Simulation summary

Compound, Space group, System, Theory, Remark, Result, lab value
RuCuIn, P4/nmm, -, r²SCAN, -, density of states within about 0.2 eV of the Fermi energy 0.596 states/eV per atom, -
Al6N2P3As, P3m1, -, GGA-PBEsol, -, E_f -0.54 eV per atom, -
silicon(IV) sulfide (SiS2), P4_2/nmc, -, PET-OMat-S+D3(BJ) (machine-learned potential), -, volume 20.4 A^3/atom, SiS2 (I-42d): volume = 21.34 Å³/atom (diffraction)
V3Mo3Sb2, R32, -, GGA-PBEsol, -, resistivity ρ at 300 K 28.0 μΩ cm, -
ordered Li3Sb0.5As0.5, P4/mmm, superlattice with a 1 + 1 repeat, PBE0, -, calculated band-gap energy 2.04 eV, -
PtPdSe4, C2/m, -, r²SCAN+D3(BJ), -, density of states within about 0.2 eV of the Fermi energy 0.305 states/eV per atom, -
lithium caesium sulphate (CsLiSO4), F-43m, constrained to the CsLiSeO4 lattice, r²SCAN, -, average nearest-neighbor distance ⟨d_NN⟩ 1.844 angstrom; average S-site bond length (4 nearest neighbors) 1.488 angstrom, -
V2CO, I4_1/amd, -, HISS, without LO-TO splitting, top zone-centre optical mode 700 cm^-1, -